Formula; Symmetry; System; Functional; Remark; Result; experimental value
tetragonal Ge1 S4 Zn2; I-42m; (101) facet; r2SCAN; -; ionization potential (IP) 6.5 eV; -
orthorhombic Ag1 Ca1; Cmcm; compare: elements; PBEsol; -; electronic band gap from the PBE functional revised for solids (PBEsol) 0.00 eV; -
orthorhombic Al1 O1 Ti3; Cmcm; -; PBEsol+DMFT at 600 K with a fixed double counting; -; minimum of the magnetic-ion character at the VBM and at the CBM (DMFT, 0 if gapless or if the gap is set by a wide band) 0.00 %; -
monoclinic Sb3 Se6 Y1; P2_1/m; (100) facet; r2SCAN+rVV10; -; surface energy 0.3 J m-2; -
fcc thorium; -; non-spin-polarized; r2SCAN; -; volume per atom 32 Å³/atom; Th (Fm-3m): volume = 32.86 Å³/atom (diffraction)
FeGe2; I4/mcm; (312) surface; r2SCAN; -; surface energy 1.2 J m-2; -
tetragonal Co3 Fe2; I4/mmm; (105) facet; r2SCAN; -; surface energy 2.7 J m-2; -
orthorhombic Ga1 H1 S2; Pna2_1; -; r2SCAN; -; enthalpy of formation -0.6 eV per atom; -
Fe3B2; P4/mbm; -; r2SCAN; -; enthalpy of formation -0.3 eV per atom; -
MgZrN2; I41/amd; -; r2SCAN, harmonic; -; "lowest zone-center optical phonon frequency from r2SCAN (imaginary modes shown as negative) 175 cm⁻¹; r2SCAN frequency of the highest-lying Γ phonon before the LO-TO correction 557 cm⁻¹; minimum r2SCAN phonon frequency at cell-doubling zone-boundary points (negative if imaginary) 104 cm⁻¹; max. imag. phonon freq. (r2SCAN, listed as negative, 0 if none) 0 cm⁻¹; upper limit of the r2SCAN phonon spectrum 731 cm⁻¹; r²SCAN mean phonon frequency 366 cm⁻¹"; -
tetragonal C3 Os1 Th3; P4/mmm; -; r2SCAN; -; B0 153 GPa; -
hexagonal Ga2 Mg1; P6_3/mmc; -; r2SCAN; -; "rigidity modulus 16 GPa; Young modulus 45 GPa"; -
monoclinic Ni3 P2 Zr1; C2/m; -; r2SCAN; -; B0 202 GPa; -
rhombohedral lithium chromate (Li2CrO4); R-3; -; r2SCAN+U; -; "rigidity modulus 18 GPa; Young modulus 47 GPa"; -
monoclinic Ge1 S4 Sr2; P2_1/m; -; r2SCAN; -; enthalpy of formation -1.6 eV per atom; -
BaCdS2; Pnma; no spin; r2SCAN+rVV10; -; calculated minimum direct energy gap 2.11 eV; -
orthorhombic Mn1 Sc1 Sn2; Pbam; -; r2SCAN; -; "largest atomic magnetic moment 3.70 Bohr magnetons; magnetization 0.46 T; modulus of the electron spin polarization P(EF) 19 %; energy of the lowest non-ferromagnetic order relative to the ferromagnetic state 4.8 meV per magnetic atom"; -
monoclinic Mg4 Mn1 Se1 Te4; Cm; -; HSE06; -; volume per atom 32 Å³/atom; -
cubic Ho1 Li1 O8 Pd6; Pm-3; -; r2SCAN+rVV10; 4f levels left out; calculated band gap 0.0 eV; -
orthorhombic La1 Pd1 Sn2; Cmcm; -; r2SCAN; -; "mass density 7.90 g cm⁻³; energy relative to competing phases -4 meV per atom; E_coh 4.49 eV per atom; total density of states (TDOS) at EF 0.42 per eV per atom"; -
cubic In2 O7 V2; Fd-3m; -; r2SCAN+U; -; B0 216 GPa; -
B20 RuGe; P213; -; PBEsol; -; enthalpy of formation -0.3 eV per atom; -
tetragonal Pb8 Te1; I4/mmm; -; HSE06; -; calculated band gap 0.0 eV; -
HfGe; Pnma; -; r2SCAN; -; enthalpy of formation -0.7 eV per atom; -